Calculated properties

When Pb3Sn2S2Se3 in R3m (+3% biaxial strain in the (001) plane) is calculated with PBE0 (remark: doubtful: the step to a band edge, which was taken from another method's bands, may not hold here), the calculated bandgap is 0.65 eV.
When AgHgAsS3 in Cc (+0.8% biaxial strain in the (010) plane) is calculated with HSE06@PBE, the calculated lowest direct band-gap energy E_dir is 2.322 eV. When unstrained AgHgAsS3 (Cc) is measured, the optical gap is 1.9 eV (at an unstated temperature).
When LaYAl2O6 in I-42m (-3% biaxial strain in the (001) plane) is calculated with DFT-PBEsol (remark: doubtful), the m_h* (harmonic average over directions) is 0.918 mₑ.
When SrSc2HfO6 in P4/mmm is calculated with GW (G₀W₀@PBE), the calculated lowest direct band-gap energy E_dir is 2.709 eV.